r2SCAN+rVV10 predicts that a sheet of SnGeTe2 (space group Pmc21) (3 layers) has a cleavage energy of 0.52 J/m2. Experimentally, CaAuGa (Pnma) has a volume of 21.31 Å³/atom (diffraction). PBEsol gives CaAuGa (space group Imm2) a volume of 20.8 Å³/atom. HSE06 gives a neutral vacancy on the hydrogen sublattice (site 2 of 2) in CsH4AlO2F4 (space group C2/c) (24-atom supercell, elemental reference states) a defect formation energy of 3.55 eV. AM05 predicts that Si substituting for Pd in B2 MnPd (space group Pm-3m) (1 in 16) (remark: doubtful: it includes the strain energy of another functional's geometry) has a substitution energy of 0.38 eV.